Computed values

[r2SCAN+U] Ag1 K2 O12 Pu3 (R-3m, #166): volume = 16 Å³/atom
[r2SCAN+rVV10] Li1 O4 Pb1 V1 (P21/m, #11): volume = 14 Å³/atom
[r²SCAN] Au1 Hf4 Rh1 (P4/mmm, #123): volume = 19 Å³/atom
[r²SCAN] Ba1 Eu1 In1 Nb1 O6 (F-43m, #216): volume = 14 Å³/atom
[r2SCAN+rVV10] Cl2 F4 Sn1 Tl2 (C2/m, #12): volume = 20 Å³/atom
[r²SCAN] Hf2 Sc9 Zr1 (P4/mmm, #123): volume = 24 Å³/atom
[r²SCAN] Pd8GaAl2 (Immm): volume = 15 Å³/atom
[r²SCAN] Ce1 La2 O6 Rb2 (C2/m, #12): volume = 21 Å³/atom
[r²SCAN] Al1 N3 Sr3 (P63/m, #176): volume = 19 Å³/atom
[r²SCAN] C1 Cu1 K2 O7 P1 (P-1, #2): volume = 15 Å³/atom
[r²SCAN] Al8 La3 Y1 (P3m1, #156): volume = 22 Å³/atom
[r²SCAN] Al3 Ir2 Pd1 Y3 (P-62m, #189): volume = 19 Å³/atom
[r²SCAN] Cu1 I1 O2 Sr2 (R-3m, #166): volume = 24 Å³/atom
[r²SCAN] Co1 Ga1 Pd1 Sc1 (F-43m, #216): volume = 15 Å³/atom
[r²SCAN] Al4 Co25 (I-43m, #217): volume = 11 Å³/atom
[r2SCAN+rVV10] C2H6BaN8O4 (C2/c, #15): volume = 10 Å³/atom; vs experiment: volume 10.38 Å³/atom (298 K, diffraction)
[r2SCAN+U+rVV10] rhombohedral CrCl3: volume = 22 Å³/atom; vs experiment: CrCl3 (P3212): volume 22.60 Å³/atom (diffraction)
[r²SCAN] As1 Ta1 Zr1 (Pnma, #62): volume = 18 Å³/atom
[r²SCAN] Ba6 In2 Mg1 (C2/m, #12): volume = 48 Å³/atom
[r²SCAN] Ag5 Ga3 La2 (Ibam, #72): volume = 22 Å³/atom
[r2SCAN+rVV10] As2 Cl6 Hg1 (C2/c, #15): volume = 28 Å³/atom
[r2SCAN+rVV10] La3 S1 Sb2 (Immm, #71): volume = 32 Å³/atom
[r²SCAN] Al2 Fe1 Mg1 Rh4 (P4/mmm, #123): volume = 14 Å³/atom
[r²SCAN] Ca2Mg3Cu (P63/mmc): volume = 25 Å³/atom
[r2SCAN+U] Br6 K2 Li1 Pu1 (P21/c, #14): volume = 32 Å³/atom
[r2SCAN+rVV10] LaAuTe2 (P-421m): volume = 32 Å³/atom
[r²SCAN] ZrTaOs (Imma): volume = 18 Å³/atom
[r²SCAN] K1 Ni1 Np2 S4 (Cmcm, #63): volume = 23 Å³/atom
[r²SCAN] Ag3 Na2 O6 Os1 (C2/m, #12): volume = 14 Å³/atom
[r²SCAN] Au13 Mg3 (P4mm, #99): volume = 17 Å³/atom
[r²SCAN] Pd1 Sr2 Zn7 (P-4m2, #115): volume = 20 Å³/atom
[r²SCAN] K3 S6 Sc2 Y1 (C2/m, #12): volume = 24 Å³/atom